r2SCAN+U run on Br6 Fe1 Nb1 in C2 finished: density = 4.19 g/cm³, energy above competing phases = 24 meV/atom
DFT-r2SCAN run on Mn2 O1 Se1 in I-42d finished: formation energy = -1.4 eV per atom
DFT-PBE run on CrSO4 in C2/c finished: density = 3.06 g/cm³, energy above competing phases = 178 meV/atom, cohesive energy = 4.63 eV/atom
LDA against the same mixture run on Li2CdCl4 in P21/m, compare: mixture finished: energy in LDA above the mixture of its competing phases = 49 meV per atom
DFT-HSE06 run on Al1 Cs1 Se3 Zn1 in P222_1 finished: calculated least direct gap = 2.80 eV
DFT-r2SCAN run on B1 C3 K2 N3 in P-62m finished: formation energy = -0.3 eV per atom
optB86b-vdW run on Ac1 Cl2 H1 in P6_3/mmc finished: exfoliation energy = 15.2 meV/Å²
r2SCAN+U run on F3 Fe1 Ni1 O1 in Pmmm finished: formation energy = -2.2 eV per atom
r2SCAN+rVV10 run on Li1 Nd1 S2 in R-3m finished: volume = 22 Å³ per atom
r2SCAN+rVV10 run on Ba2 Bi1 In1 Te5 in Cmc2_1 finished: magnetic moment = 0.0 μB per atom
r2SCAN+rVV10 run on HfZrBr4 in P-6m2, gap: HSE06, wavelength: 589, thickness: 500 finished: calculated Kane energy of the transition across the least direct gap = 0.14 eV
DFT-r2SCAN run on triclinic CuWO4 finished: volume = 11 Å³ per atom; vs experimental value: volume = 11.02 Å³/atom (diffraction)
DFT-r2SCAN run on Mn1 Si2 Ti2 in P4/mbm finished: density = 4.74 g/cm³, energy above competing phases = 27 meV/atom, cohesive energy = 5.08 eV/atom, states at Fermi level = 0.49 per eV per atom
DFT-r2SCAN run on YbYGa4 in P6/mmm finished: largest atomic moment = 0.18 μB, magnetisation = 0.02 T, size of the spin polarisation at Fermi level = 54 %, lead of parallel spins over the best other order = 0.0 meV per magnetic atom
DFT-r2SCAN run on Mg2NCl in P3m1 finished: volume = 14 Å³ per atom
DFT-r2SCAN run on Be2 Rh2 U1 in P4/nmm finished: magnetic moment = 0.0 μB per atom
DFT-r2SCAN run on ordered NaSn0.5Si0.5 in C2/c finished: magnetic moment = 0.0 μB per atom
DFT-PBE run on ErNi4Cd in F-43m (remark: 4f moments left out) finished: magnetic moment = 0.0 μB per atom
DFT-r2SCAN run on Al1 Au4 in F-43m finished: formation energy = -0.1 eV per atom
r2SCAN+U run on Na4CuMn5O10 in P-1 finished: largest atomic moment = 3.46 μB, magnetisation = 0.00 T, lead of parallel spins over the best other order = -39 meV per magnetic atom
r2SCAN+rVV10 run on Cl3 P1 Zn3 in Pm finished: magnetic moment = 0.0 μB per atom
DFT-r2SCAN run on Ir4 Rb3 Te8 in R-3m finished: magnetic moment = 0.0 μB per atom
DFT-r2SCAN run on As2 Li1 Zr1 in P4/nmm finished: shear modulus = 57 GPa, Young's modulus = 140 GPa
DFT-r2SCAN run on Au1 Cs3 Sn2 in I-42m finished: calculated band gap = 1.0 eV
r2SCAN+rVV10 run on TcN2Cl4 in I4/m finished: formation energy = -0.6 eV per atom
r2SCAN+rVV10 run on ScAlCO in P63mc finished: density = 3.60 g/cm³, energy above competing phases = -37 meV/atom, cohesive energy = 6.59 eV/atom
DFT-HSE06 run on K2Pt3S4 in Fmmm finished: calculated band gap = 2.3 eV
DFT-r2SCAN run on MgFeO(AsO4) in C2/c finished: spin polarisation of a current along its best direction = 0.0 %, largest altermagnetic splitting = 0.00 eV, mean altermagnetic splitting = 0.000 eV, lead of the best altermagnetic order over the best other = -6.0 meV per magnetic atom
DD-r2SCANH with spin-orbit coupling run on LuAlWO6 in P312 finished: calculated band gap = 5.5 eV
r2SCAN+rVV10 run on Al2 H8 Mg1 in P-3m1 finished: magnetic moment = 0.0 μB per atom
DFT-r2SCAN run on Cu9O8 in Cmmm finished: volume = 11 Å³ per atom
r2SCAN+rVV10 run on Br1 Gd3 O4 in P4/mmm finished: formation energy = -3.5 eV per atom